First-principles data

With PET-OMAD-S (machine-learned potential), we obtain for Heusler LuPd2In [Fm-3m] (remark: without LO-TO splitting) a highest optical phonon frequency at Γ of 134 1/cm.
With DFT-PBEsol, we obtain for PbH2 [P4_2/mnm] an average volume per atom of 15.4 Å³ per atom.
With WC, we obtain for B1 LuN an electronic density of states near the Fermi level (within about 0.2 eV) of 0.041 states/eV per atom.
With vdW-DF-cx, we obtain for anatase-type ZrO2 a theoretical smallest direct gap of 4.057 eV. Experiment gives ZrO2 (monoclinic, P21/c) a smallest direct gap of 5.3 eV (electron energy loss spectroscopy).
Calculations on GaAlN2 [P3m1] with PET-OMAD-S (machine-learned potential) yield a mean κ_lat (T = 300 K) of 165.5 W/m·K, a basal-plane (⊥ c) lattice thermal conductivity at room temperature of 185.1 W/m·K, a c-axis lattice thermal conductivity at room temperature of 126.2 W/m·K and a lattice thermal conductivity (κxx + κyy + κzz)/3 at room temperature with one isotope per element of 177.7 W/m·K.
With DFT (r2SCAN), we obtain for scheelite-type SrMoO4 a theoretical smallest direct gap of 4.123 eV.
With PET-OMAD-S (machine-learned potential), we obtain for CuIr [P4/mmm] a G_Hill of 82.09 GPa, a Young's modulus (Voigt–Reuss–Hill average) of 220.5 GPa, a C11 of 358.2 GPa, a C12 of 228.3 GPa, a C13 of 177.7 GPa and a C33 of 271.1 GPa.
Calculations on zinc-blende CdSe [F-43m] with DFT-PBEsol yield an average volume per atom of 28.2 Å³ per atom. Measurements on CdSe (P63mc) find a volume of 28.05 Å³/atom (diffraction).